Simulation summary

* CuZnAs(11-20) slab (space group P63mc), 8.2 Å thick film: SCAN+rVV10 valence band maximum below the vacuum level 4.69 eV
* W2SeTe3, 2D sheet: HSEsol (remark: doubtful) valence band maximum below the vacuum level 5.35 eV
* Sn4PtS3Se7 (space group Cm), 2D sheet, 2 layers thick: SCAN+rVV10 (remark: doubtful) valence band maximum below the vacuum level 6.27 eV
* Cs2PtH4(1 0 0) slab (space group P42/mnm), 9.1 Å thick film: PBEsol valence band maximum below the vacuum level 4.40 eV
* LaAuZnAs2(11-20) slab (space group P3m1), 4.3 Å thick film: r²SCAN+SOC valence band maximum below the vacuum level 4.18 eV
* AgZnPO4(1 0 0) slab (space group I-4), 5.1 Å thick film: LDA valence band maximum below the vacuum level 7.08 eV
* Mg3ZnO4(1 0 0) slab (space group Imm2), 8.7 Å thick film: HISS valence band maximum below the vacuum level 6.61 eV
* SrMnTeO6(11-20) slab (space group P312), 10.2 Å thick film: HSE06 valence band maximum below the vacuum level 7.45 eV
* RhPCl2 (space group P3m1), 2D sheet, number of layers: 1: r²SCAN+D3(BJ) (remark: doubtful) valence band maximum below the vacuum level 7.40 eV
* Hf2TiSe6 (space group P-31m), 2D sheet, 4 layers thick: rVV10 valence band maximum below the vacuum level 5.51 eV
* Sb2Se3 (space group P21/c), 2D sheet, number of layers: 1: r²SCAN+D3(BJ) valence band maximum below the vacuum level 5.42 eV; vs measured: Sb2Se3 (orthorhombic, Pbnm setting, Pnma): ionisation energy 5.13 eV ((100) face, XPS valence band edge and secondary electron cut-off)
* RbAgC2(1 1 0) slab (space group P4/mmm), 18.9 Å thick film: HISS valence band maximum below the vacuum level 6.00 eV
* TiVC(1 0 0) slab (space group I-4m2), 4.1 Å thick film: HSE06 valence band maximum below the vacuum level 3.59 eV
* K2NaSbO4(1 0 0) slab (space group I-4), 6.1 Å thick film: LDA valence band maximum below the vacuum level 5.77 eV
* Cd4ZnSe5(11-20) slab (space group R3m), 8.5 Å thick film: PBEsol valence band maximum below the vacuum level 5.72 eV
* CuC2NH2Br, 2D sheet: r2SCAN valence band maximum below the vacuum level 4.56 eV
* CdI2, Hg substituting for Cd in a sheet, 1 in 16: HSE06 valence band maximum below the vacuum level 6.98 eV
* beta-TaNO (space group P21/c), (100) surface, 4.9 Å film: r2SCAN valence band maximum below the vacuum level 6.88 eV
* BaSnCuSe3 (space group P21/m), (010) surface, 8.3 Å film: r2SCAN valence band maximum below the vacuum level 4.13 eV
* RuTlF6(11-20) slab (space group R-3m), 11.5 Å thick film: PBEsol valence band maximum below the vacuum level 7.62 eV
* W2S3Te (space group C2/m), sheet, 1 layer: r²SCAN+SOC (remark: doubtful) valence band maximum below the vacuum level 5.79 eV
* NaAlSe2 (space group I4/mcm), (100) surface, 3.8 Å film: HISS valence band maximum below the vacuum level 6.88 eV
* In2Ga3P2Sb3(0 1 0) slab (space group Cm), 6.4 Å thick film: r²SCAN+D3(BJ)-ATM valence band maximum below the vacuum level 5.09 eV
* BeZnS2, slab model of the (11-20) surface, ~7 Å thick ({110} of the parent cubic lattice), outermost S replaced by O: TASK valence band maximum below the vacuum level 6.15 eV
* CsRbTlSb (space group Imm2), (010) surface, 6.2 Å film: HSEsol valence band maximum below the vacuum level 1.58 eV
* InAl3P2As2(11-20) slab (space group R3m), 6.0 Å thick film: HSE12+SOC valence band maximum below the vacuum level 6.03 eV
* double perovskite MgLa2PtO6(0 1 0) slab, 8.5 Å thick film: EV93 valence band maximum below the vacuum level 4.50 eV
* Al2BP2As(1 0 0) slab (space group I-4m2), 7.3 Å thick film: r²SCAN+D4+SOC valence band maximum below the vacuum level 5.11 eV
* BaMg2S3(0 1 0) slab (space group Immm), 10.3 Å thick film: PBEsol valence band maximum below the vacuum level 4.90 eV
* aragonite CaCO3(0 0 1) slab (space group Pnma), 4.0 Å thick film: r2SCAN valence band maximum below the vacuum level 5.71 eV
* KNaZnSe2, slab model of the (001) surface, approximately 8 Å thick, indexed in the ordered unit cell, with Te on the outermost Se sites: HISS valence band maximum below the vacuum level 5.52 eV
* Cd4S3Se(0 1 0) slab (space group Pmn21), 14.4 Å thick film: r2SCAN valence band maximum below the vacuum level 6.08 eV